First-principles data

r2SCAN run on ordered Ga₀.₄Al₀.₆Sb in R3m, at 4 GPa finished: unit cell dimension a = 4.266 angstrom, length of lattice vector c = 52.21 angstrom, volumetric mass density = 5.020 g/cm³, average distance from each atom to its closest neighbor = 2.608 angstrom, average Sb-site bond length (4 nearest neighbors) = 2.612 angstrom
r2SCAN run on CsLaIn2I6 in R3, +0.8% biaxial strain in the (0001) plane finished: unit cell dimension a = 8.841 angstrom, length of lattice vector c = 22.97 angstrom, volumetric mass density = 4.046 g/cm³, average distance from each atom to its closest neighbor = 3.302 angstrom, minimum first-shell coordination distance d_min of I = 3.171 angstrom, longest I–neighbour distance in the first coordination sphere = 3.813 angstrom
r2SCAN+D3(BJ) run on SnPtS2TeSe in C2/m, -2.4% uniaxial strain along [010] finished: unit cell dimension a = 12.05 angstrom, b = 7.372 angstrom, length of lattice vector c = 8.656 angstrom, volumetric mass density = 6.727 g/cm³, average distance from each atom to its closest neighbor = 2.495 angstrom, minimum first-shell coordination distance d_min of S = 2.398 angstrom
HSE06 run on Sr₃Al₂As₃P in C2 finished: unit cell dimension a = 13.49 angstrom, b = 10.40 angstrom, length of lattice vector c = 6.779 angstrom, volumetric mass density = 3.999 g/cm³, average distance from each atom to its closest neighbor = 2.644 angstrom, β (conventional cell) = 90.89 deg
HSE06+D3 run on AsSeCl in P3m1, +3% isotropic strain within the (0001) plane finished: unit cell dimension a = 3.806 angstrom, length of lattice vector c = 6.030 angstrom, volumetric mass density = 4.156 g/cm³, average distance from each atom to its closest neighbor = 2.639 angstrom, minimum first-shell coordination distance d_min of Se = 2.601 angstrom, longest Se–neighbour distance in the first coordination sphere = 2.601 angstrom
r2SCAN run on ScZrRhCu in F-43m, at 12 GPa finished: unit cell dimension a = 6.342 angstrom, volumetric mass density = 7.882 g/cm³, average distance from each atom to its closest neighbor = 2.746 angstrom, minimum first-shell coordination distance d_min of Zr = 2.746 angstrom, longest Zr–neighbour distance in the first coordination sphere = 2.746 angstrom, volume change = -7.264 %
PBEsol run on GdAlO₃ (gadolinium aluminate) in R-3c finished: unit cell dimension a = 5.282 angstrom, length of lattice vector c = 12.69 angstrom, volumetric mass density = 7.543 g/cm³, average distance from each atom to its closest neighbor = 1.969 angstrom [expt.: GdAlO3 (perovskite, Pnma): density = 7.4 g/cm³ (theoretical full density)]
r2SCAN run on MoSi5Sn6 in P3m1 (remark: doubtful: two programs disagree under PBEsol) finished: unit cell dimension a = 4.251 angstrom
HSE06 run on ordered SrTe₀.₂Se₀.₈ in I4/mmm, at 1 GPa finished: unit cell dimension a = 4.470 angstrom, length of lattice vector c = 31.52 angstrom, volumetric mass density = 4.648 g/cm³, average distance from each atom to its closest neighbor = 3.104 angstrom, average Te-site bond length (6 nearest neighbors) = 3.198 angstrom
r2SCAN run on K₂CdSnS₄ in I-4, at 1 GPa finished: unit cell dimension a = 7.286 angstrom, length of lattice vector c = 8.331 angstrom, volumetric mass density = 3.286 g/cm³, average distance from each atom to its closest neighbor = 2.606 angstrom, minimum first-shell coordination distance d_min of Cd = 2.525 angstrom, longest Cd–neighbour distance in the first coordination sphere = 2.525 angstrom [expt.: K2CdSnS4 (monoclinic) at ambient pressure: density = 3.209 g/cm³ (calculated from lattice parameters, X-ray)]
r2SCAN run on SrMg3La2 in P4/mmm finished: unit cell dimension a = 4.053 angstrom, length of lattice vector c = 12.16 angstrom, volumetric mass density = 3.644 g/cm³, average distance from each atom to its closest neighbor = 3.480 angstrom
r2SCAN run on L12 Fe₃Pt in Pm-3m, +3% isotropic strain within the (111) plane finished: unit cell dimension a = 3.766 angstrom, volumetric mass density = 11.32 g/cm³, average distance from each atom to its closest neighbor = 2.597 angstrom, minimum first-shell coordination distance d_min of Fe = 2.597 angstrom, longest Fe–neighbour distance in the first coordination sphere = 2.727 angstrom, ε⊥ (normal to the (111) plane) = -4.477 % [expt.: unstrained Fe3Pt (Pm-3m): a = 3.727 Å]
r2SCAN run on Ba2AlTaO6 in P4/mmm finished: unit cell dimension a = 4.007 angstrom, length of lattice vector c = 8.016 angstrom, volumetric mass density = 7.465 g/cm³, average distance from each atom to its closest neighbor = 2.134 angstrom
r2SCAN run on InAl₂N₃ in P3m1, uniaxial strain ε = +3% along [0001] finished: unit cell dimension a = 3.209 angstrom, length of lattice vector c = 8.265 angstrom, volumetric mass density = 4.749 g/cm³, average distance from each atom to its closest neighbor = 1.942 angstrom, minimum first-shell coordination distance d_min of Al = 1.883 angstrom, longest Al–neighbour distance in the first coordination sphere = 1.961 angstrom
r2SCAN+rVV10 run on Mo2STe3 in P-3m1, -3% biaxial strain in the (0001) plane finished: unit cell dimension a = 3.341 angstrom, length of lattice vector c = 28.01 angstrom, volumetric mass density = 7.443 g/cm³, average distance from each atom to its closest neighbor = 2.604 angstrom, minimum first-shell coordination distance d_min of S = 2.427 angstrom, longest S–neighbour distance in the first coordination sphere = 2.427 angstrom
r2SCAN run on ordered Mg₀.₅Zn₀.₅S in P3m1, uniaxial strain ε = +1% along [1-100] finished: unit cell dimension a = 3.936 angstrom, length of lattice vector c = 6.369 angstrom, volumetric mass density = 3.011 g/cm³, average distance from each atom to its closest neighbor = 2.366 angstrom, minimum first-shell coordination distance d_min of S = 2.337 angstrom, longest S–neighbour distance in the first coordination sphere = 2.462 angstrom
r2SCAN+D3(BJ) run on HfSe2 in R-3m, at 1 GPa finished: unit cell dimension a = 3.728 angstrom, length of lattice vector c = 18.63 angstrom, volumetric mass density = 7.474 g/cm³, average distance from each atom to its closest neighbor = 2.656 angstrom, minimum first-shell coordination distance d_min of Hf = 2.656 angstrom, longest Hf–neighbour distance in the first coordination sphere = 2.656 angstrom [expt.: HfSe2 (P-3m1) at ambient pressure: density = 7.46 g/cm³]
r2SCAN run on Co2RuSi2 in Fmmm finished: unit cell dimension a = 4.919 angstrom, b = 4.921 angstrom, length of lattice vector c = 10.00 angstrom, volumetric mass density = 7.548 g/cm³, average distance from each atom to its closest neighbor = 2.301 angstrom, average distance d_avg from Ru to the 16 nearest atoms = 2.882 angstrom
r2SCAN run on Ti5VNiPd in Pmm2 finished: unit cell dimension a = 4.945 angstrom, b = 4.961 angstrom, length of lattice vector c = 4.890 angstrom, volumetric mass density = 6.304 g/cm³, average distance from each atom to its closest neighbor = 2.487 angstrom, minimum first-shell coordination distance d_min of Ti = 2.394 angstrom
r2SCAN run on Cu₂ZnGeTe₄ in I-42m finished: unit cell dimension a = 6.026 angstrom, length of lattice vector c = 11.99 angstrom, volumetric mass density = 5.918 g/cm³, average distance from each atom to its closest neighbor = 2.580 angstrom, minimum first-shell coordination distance d_min of Cu = 2.554 angstrom, longest Cu–neighbour distance in the first coordination sphere = 2.554 angstrom [expt.: a = 5.999 Å (reported as stannite, Cu/Zn disorder likely, X-ray diffraction), density = 6.067 g/cm³ (stannite, 300 K, X-ray)]
r2SCAN run on ZrRuRhGa in F-43m finished: unit cell dimension a = 6.265 angstrom, volumetric mass density = 9.859 g/cm³, average distance from each atom to its closest neighbor = 2.713 angstrom, minimum first-shell coordination distance d_min of Zr = 2.713 angstrom, longest Zr–neighbour distance in the first coordination sphere = 2.713 angstrom
r2SCAN run on Pd₅GaP in P4/mmm finished: unit cell dimension a = 3.898 angstrom, length of lattice vector c = 6.797 angstrom, volumetric mass density = 10.18 g/cm³, average distance from each atom to its closest neighbor = 2.510 angstrom [expt.: a = 3.871, c = 6.735 Å (tetragonal)]
r2SCAN run on Ca₃Cu₂Zn₂P₄ in P-3m1, uniaxial strain ε = -1.5% along [0001] finished: unit cell dimension a = 4.024 angstrom, length of lattice vector c = 14.46 angstrom, volumetric mass density = 4.112 g/cm³, average distance from each atom to its closest neighbor = 2.531 angstrom, minimum first-shell coordination distance d_min of Zn = 2.424 angstrom, longest Zn–neighbour distance in the first coordination sphere = 2.499 angstrom [expt.: unstrained Ca3Cu2Zn2P4 (P-3m1): a = 4.034, c = 14.604 Å (diffraction)]
r2SCAN run on MgZnO2 in I41/amd finished: unit cell dimension a = 4.228 angstrom, length of lattice vector c = 8.517 angstrom, volumetric mass density = 5.309 g/cm³, average distance from each atom to its closest neighbor = 2.096 angstrom, minimum first-shell coordination distance d_min of Mg = 2.090 angstrom, longest Mg–neighbour distance in the first coordination sphere = 2.114 angstrom